Zr2Nb3C2N3 (space group Cm, #8) | PET-OMAD-S (machine-learned potential) (remark: without LO-TO splitting) | highest-frequency Γ mode without LO–TO splitting 642 cm-1
D022 NbAl3 (space group I4/mmm, #139) | DFT (PBE) | density of states within about 0.2 eV of the Fermi energy 0.133 states/eV per atom
GaAl2As3 (space group P3m1, #156) | DFT (PBEsol) | computed lowest direct bandgap 1.069 eV
ZrW2N3 (space group I4/mmm, #139) | DFT (r2SCAN) | enthalpy of formation -0.48 eV atom⁻¹
Li8TiO6 (space group R-3) | rigid-ion Morse (force field) | V/N 8.5 A^3/atom
ordered WGe0.25Si1.75 (space group Amm2, #38), 4 GPa | DFT (r2SCAN) | lattice parameter along the a axis 9.072 Å | cell parameter along the b axis 4.534 Å | c 7.812 Å | ρ_calc 10.38 g/cm^3 | avg. NN distance rNN 2.583 Å
Mn2Ag3Ni3 (space group P-4m2) | DFT (PBE) | ρ_calc 8.905 g/cm^3 | avg. NN distance rNN 2.665 Å | lattice parameter along the a axis 3.845 Å | c 7.690 Å | Ag-site bond length averaged over the 12 nearest neighbours 2.734 Å
BaTiO3 (space group I4/m, #87), (001)-plane biaxial strain: +2% | hybrid DFT (HSE06) | computed lowest direct bandgap 3.935 eV [measured: unstrained BaTiO3 (tetragonal, P4mm): smallest direct gap 3.13 eV (single crystal, 298 K, from k^2 extrapolation, optical absorption edge)]
Ge3Sn3Si2 (space group Cm), at 3 GPa | vdW-DF2 | density of states at the Fermi level 0.048 states/eV per atom
CdSc2O4 (space group I-4, #82) | DFT (PBE) | computed E_gap 2.75 eV
spinel CuRh2Se4 | rSCAN | density of states within about 0.4 eV of the Fermi energy 0.449 states/eV per atom
Ni3GeSi2 (space group Pm, #6), uniaxially strained by +1% along [001] | SevenNet-0 (machine-learned potential) | strain energy per atom 0.128 meV per atom | uniaxial normal stress (compression negative) 0.342 GPa
Ba3ZrNb2O9 (space group P-3m1) | MACE-MPA-0 (machine-learned potential) | Voigt–Reuss–Hill shear modulus 72.21 GPa | polycrystalline Young's modulus (Hill) 186.8 GPa | elastic modulus C11 242.4 GPa | elastic modulus C12 99.60 GPa | elastic modulus C13 109.6 GPa | elastic modulus C33 231.8 GPa
Ga2SeTe2, two-dimensional structure | DFT (PBEsol) | work function Φ 5.07 eV
Hg5Se2Te3 (space group R3m), +3% biaxial strain in the (001) plane | DFT (PBEsol) | V/N 34.3 A^3/atom
TaWAl10 (space group P312, #149), uniaxially strained by -1.2% along [11-20] | EAM (force field) | V/N 16.8 A^3/atom
K2TeOF4 (space group Cmcm, #63), 10 GPa | PET-OMAD-S (machine-learned potential) | V/N 14.0 A^3/atom [measured: K2TeOF4 (Cmcm) at ambient pressure: volume 17.95 Å³/atom (diffraction)]
InN | DFT (PBEsol) | bulk modulus K 135 GPa [measured: bulk modulus 125 GPa (wurtzite, X-ray diffraction)]
HfTiTaN3 (space group P-3m1), +0.75% biaxial strain in the (0001) plane | CHGNet 0.3.0 (machine-learned potential) | strain energy per atom 0.636 meV per atom | average in-plane normal stress (+ tensile, − compressive) 1.321 GPa
ordered W0.5Mo0.5O3 (space group P4/mmm, #123) | DFT (PBE) | V/N 14.1 A^3/atom
MoP (space group I41md, #109) | DFT (PBEsol) | density of states within about 0.2 eV of the Fermi energy 0.589 states/eV per atom | Fermi-surface average of vF 4.025 10⁵ m/s | Voigt–Reuss–Hill shear modulus 120.7 GPa | polycrystalline Young's modulus (Hill) 310.1 GPa | elastic modulus C11 406.4 GPa | elastic modulus C12 180.8 GPa
Mg3P2 (space group P-3m1, #164) | DFT (r2SCAN) | V/N 19.3 A^3/atom [measured: Mg3P2 (Pn-3m): volume 20.75 Å³/atom (diffraction)]
Fe6PdNi (space group P4/mmm, #123) | PET-OMat-S (machine-learned potential) (remark: doubtful: it relaxed to a cell whose proportions differ from the given one's by over 8%) | lowest zone-centre optic mode frequency (negative when imaginary) 132.1 cm-1
t-Se | DFT (LDA) (remark: doubtful: it includes the strain energy of another functional's geometry) | energy relative to the C2/m phase -44.23 meV per atom
Ru2Rh (space group Cmcm, #63), under uniaxial strain of -2.4% in the [100] direction, other dimensions fixed | DFT (PBEsol) | density of states within about 0.2 eV of the Fermi energy 0.829 states/eV per atom | strain energy per atom 15.68 meV per atom | uniaxial normal stress (compression negative) -15.90 GPa
CuPt-type In0.5Ga0.5As, (0001)-plane biaxial strain: -0.5% | DFT (PBE) | lattice strain perpendicular to the (0001) planes 0.243 %
VWSSe3 (space group P3m1, #156), (0001) biaxial strain, ε∥ = +3%, ε⊥ = 0 | DFT (PBE) | net spin moment 0.15 μB per atom
ordered SnTe1.5Se0.5 (space group R-3m, #166) | r2SCAN+rVV10 (remark: doubtful) | density of states within about 0.4 eV of the Fermi energy 0.457 states/eV per atom
Mn2P2S3Se3 (space group R3), +1% biaxial strain in the (0001) plane | r2SCAN+rVV10 | net spin moment 0.00 μB per atom
Sc2InN3 (space group P-3m1, #164) | DFT (PBE) | V/N 12.0 A^3/atom
InPS2Te2 (space group C2, #5) | PET-OMAD-S+D3(BJ) (machine-learned potential) (remark: doubtful: it relaxed to a cell whose proportions differ from the given one's by over 8%; without LO-TO splitting) | highest-frequency Γ mode without LO–TO splitting 489 cm-1
ordered ZnGa1.5Al0.5O4 (space group R-3m, #166), (0001)-plane biaxial strain: +0.75% | DFT (PBE) | computed lowest direct bandgap 2.868 eV